First-principles data

HSE run on tetragonal In2CaTe4 (I422, No. 97) finished: calculated band-gap energy = 1.43 eV
N12 run on Sc2Pt8P (P4/mmm), at 4.5 GPa finished: electronic density of states near the Fermi level (within about 0.4 eV) = 0.379 states/eV per atom
PET-OMat-S (machine-learned potential) run on tetragonal SnIn2Cu5 (I4/mmm, No. 139) finished: atomic volume = 16.1 A^3/atom
GGA-PBEsol run on monoclinic HgCu2GeSeTe3 (Cm, No. 8), +2.4% biaxial strain parallel to (001) finished: calculated band-gap energy = 0.00 eV
HSE run on rhombohedral Zr6Ag7F31 (R-3, No. 148) finished: unit cell dimension a = 14.03 angstrom, c = 9.907 angstrom, theoretical density = 5.576 g/cm³, average nearest-neighbor distance = 2.171 angstrom, shortest Ag–neighbor distance in the first coordination shell = 2.479 angstrom, d_max from Ag to its first coordination shell = 3.162 angstrom; vs measured: a = 14.009, c = 9.79 Å
rMS-RPBEl run on hexagonal TiBaSe3 (P63/mmc, No. 194), -1% uniaxial strain parallel to [0001] finished: total energy per atom referenced to zero strain = 0.847 meV per atom, uniaxial stress σ (positive in tension) = -0.788 GPa
EAM (force field) run on tetragonal AlFe2Ti (P4/mmm, No. 123), -2.25% biaxial strain parallel to (100) finished: lowest ω_opt(Γ) (< 0 if imaginary) = 169.8 1/cm
r²SCAN run on tetragonal Co2YSi2 (I4/mmm, No. 139), under 20 GPa finished: electronic density of states near the Fermi level (within about 0.2 eV) = 0.418 states/eV per atom
LDA run on monoclinic C2H6Hg (P21/c, No. 14) finished: electron effective mass m* = 0.90 m_0
PBEsol+DMFT run on Co6PdFe (Pmm2) finished: largest long-lived d-shell local moment in the paramagnetic state = 2.186 Bohr magnetons, largest unscreened (instantaneous) d-shell local moment = 2.579 Bohr magnetons
LDA run on tetragonal HgCdTl4Si2Te8 (P-42m, No. 111) finished: harmonic mean of the directional hole effective masses = 0.582 m_0
GGA-PBEsol run on monoclinic In3La6PSe2 (C2/m, No. 12) finished: E_form = -1.11 eV per atom